A15 Mo3Al (Pm-3n): calculated and measured properties

### Superconducting temperature
| source | value | notes |
|---|---|---|
| measured | 0.58 K | - |
| measured | 0.6 K | A15 |
| isotropic Eliashberg theory in PBEsol | 0 K | calculated |
| r2SCAN meta-GGA | 0 K | calculated |
| anisotropic Eliashberg theory in PBEsol | 0 K | calculated |

### Resistivity at 300 K
| source | value | notes |
|---|---|---|
| measured | 45.9 μΩ cm | 293 K |
| r2SCAN meta-GGA | 21.53 μΩ cm | calculated |
| DFT (PBEsol) | 19.33 μΩ cm | calculated |
| phonons alone in r2SCAN, at 300 K | 21.4 μΩ cm | calculated |

### Lattice constant a
| source | value | notes |
|---|---|---|
| measured | 4.95 Å | A15 |
| DFT (PBEsol) | 4.92 Å | calculated |
| rev-vdW-DF2 | 4.947 Å | calculated |
| DFT (PBE) | 4.968 Å | calculated |
| HSEsol | 4.89 Å | calculated |
| MS2 | 4.934 Å | calculated |
| PBE0 | 4.921 Å | calculated |
| B3LYP | 4.969 Å | calculated |
| vdW-DF3-opt2 | 4.943 Å | calculated |
| vdW-DF2 | 5.058 Å | calculated |
| optB88-vdW | 4.967 Å | calculated |
| r2SCAN+D3 | 4.923 Å | calculated |
| DFT-LDA | 4.888 Å | calculated |
| r2SCAN meta-GGA | 4.949 Å | calculated |
| r2SCAN-L | 4.958 Å | calculated |

### Density
| source | value | notes |
|---|---|---|
| measured | 8.2 g/cm³ | - |
| DFT-LDA | 8.901 g/cm³ | calculated |
| DFT (PBEsol) | 8.777 g/cm³ | calculated |
| r2SCAN meta-GGA | 8.64 g/cm³ | calculated |
| DFT (PBE) | 8.54 g/cm³ | calculated |

### Thermal expansion at 300 K
| source | value | notes |
|---|---|---|
| measured | 8 10⁻⁶/K | approximate |
| measured | 7.7 10⁻⁶/K | - |
| PET-OMAD-S (machine-learned potential) | 6.075 10⁻⁶/K | calculated |
| r2SCAN meta-GGA | 5.822 10⁻⁶/K | calculated |
| DFT (PBEsol) | 5.847 10⁻⁶/K | calculated |

### Band gap
| source | value | notes |
|---|---|---|
| measured | 0 eV | a metal, no gap |
| DFT-LDA | 0.00 eV | calculated |
| SCAN | 0.00 eV | calculated |
| r2SCAN+SOC | 0.00 eV | calculated |
| LDA+SOC | 0.00 eV | calculated |
| rSCAN | 0.00 eV | calculated |
| DFT (PBEsol) | 0.00 eV | calculated |
| vdW-DF-cx | 0.00 eV | calculated |
| MN12-SX | 0.00 eV | calculated |
| revTPSS | 0.00 eV | calculated |
| r2SCAN meta-GGA | 0.00 eV | calculated |
| DFT (PBE) | 0.00 eV | calculated |
| HSE06 hybrid DFT | 0.00 eV | calculated |
| SG4 | 0.00 eV | calculated |
| AM05 | 0.00 eV | calculated |

### Lattice thermal conductivity at 300 K
| source | value | notes |
|---|---|---|
| measured | 32.1 W/(m K) | thermal conductivity |
| r2SCAN meta-GGA | 51 W/(m K) | calculated |